DFT results

Compound	Space group	Functional	Remark	V/N [A^3/atom]	experimental value
BaYAgSSe2	Cmcm	MACE-MPA-0 (machine-learned potential)	-	26.4	-
Bi2S2Se	Immm	r²SCAN	-	30.1	-
ScNiAl2	Cmcm	GGA-PBEsol	-	15.6	-
Cr9CoIr2	Immm	r²SCAN	doubtful: it relaxed to a cell whose proportions differ from the given one's by over 8%	13.2	-
NbC2	P6_3/mmc	HISS	-	8.9	-
Ag5Al	P-62m	GGA-PBEsol	-	16.3	-
Hf2Co3Ge	P6_3/mmc	r²SCAN	-	13.7	-
Ga6Se3S2	C2/m	MACE-MPA-0 (machine-learned potential)	-	21.2	-
Cr4Cu2CN	Pmm2	GGA-PBEsol	-	10.1	-
marcasite-type RuN2	-	GGA-PBEsol	-	8.8	-
Ni3SnSe4	Amm2	r²SCAN	-	20.9	-
CsLiTiF6	P312	r²SCAN	-	17.1	CsLiTiF6 (Pbcn): volume 15.73 Å³/atom (295 K, diffraction)
ordered BaCu2Te0.25Se1.75	Pm	MACE-MPA-0 (machine-learned potential)	-	23.0	-
Pt2CoCu4	C2/m	GGA-PBEsol	-	12.6	-
TiV3C2P2	P3m1	GGA-PBEsol	-	11.1	-
SrSc4Ni5	P4/mmm	r²SCAN+rVV10	-	16.7	-